Task: estimate the r2SCAN+rVV10 result for tetragonal In4As3Se in I-42m.
Answer: bulk modulus B 50 GPa

Q: What does r2SCAN give for a neutral Cu monovacancy in tetragonal ZnCuS2 in I-42d?
A: The change in net magnetic moment per vacancy is 0.00 μ_B.

Q: What does r2SCAN give for orthorhombic Nb8BaO14 in Pbam?
A: The heat of formation is -2.8 eV atom⁻¹.

Task: estimate the r2SCAN result for a (110)-oriented surface of chalcopyrite InCuSe2 in I-42d (remark: on (110), O next to In, H to Se).
Answer: Ea(H2O* dissociation, r2SCAN) 1.07 eV, ΔE‡_diss from H2O(g) (r²SCAN) 0.22 eV, energy of dissociatively adsorbed H2O with adjacent fragments, using the r²SCAN functional 0.06 eV and transition-state (TS) energy for H2O splitting at the r2SCAN level 0.219 eV

Task: estimate the r2SCAN result for orthorhombic Zn3Sc2Ge in Pmc2_1.
Answer: ρ_calc 5.76 g/cm3, energy relative to competing phases 29 meV per atom, cohesive energy of the solid 3.27 eV atom⁻¹ and Fermi-level density of states 0.17 per eV per atom

Q: What does r2SCAN+rVV10 give for hexagonal Rh3Y in P6_3/mmc?
A: The heat of formation is -0.6 eV atom⁻¹.

Task: estimate the r2SCAN result for BaSi4O9 in P-6c2.
Answer: heat of formation -3.1 eV atom⁻¹

Task: estimate the r2SCAN result for tetragonal Ni6NbTe2 in I-4m2.
Answer: shear modulus μ 40 GPa and elastic modulus 108 GPa

Q: What does RPBE give for the (001) surface of Ba4Mg in I4/mmm?
A: The non-dissociative NH3 adsorption energy with the RPBE functional is -0.41 eV.

Q: What does r2SCAN+U give for triclinic Fe7Si4O16 in P1?
A: The shear modulus μ is 54 GPa and the elastic modulus is 142 GPa.

Task: estimate the r2SCAN result for LaAu4Zn6 in P-6m2.
Answer: heat of formation -0.4 eV atom⁻¹

Q: What does r2SCAN+rVV10 give for Mg2Ni3Si in R-3m?
A: The ρ_calc is 5.45 g/cm3, the energy relative to competing phases is -33 meV per atom, the cohesive energy of the solid is 4.30 eV atom⁻¹ and the Fermi-level density of states is 0.37 per eV per atom.

Q: What does the study of adsorption in HSE06+D4 (starting from r2SCAN's structures) give for a (001)-oriented surface of tetragonal Pt7TiCa2P3 in I-4m2 (slab: large)?
A: The CO adsorption energy (HSE06+D4) is -1.596 eV.

Task: estimate the r2SCAN result for orthorhombic Al4Bi2O9 in Pbam.
Answer: mean atomic volume 12 Å³/atom
As measured, it has a volume of 11.91 Å³/atom (300 K, diffraction).

Q: What does r2SCAN give for Sc2NiSi in P21/m?
A: The ρ_calc is 4.19 g/cm3, the energy relative to competing phases is 33 meV per atom, the cohesive energy of the solid is 5.05 eV atom⁻¹ and the Fermi-level density of states is 0.19 per eV per atom.

Q: What does r2SCAN give for δ-Hf3Lu4O12?
A: The theoretical Eg is 4.9 eV.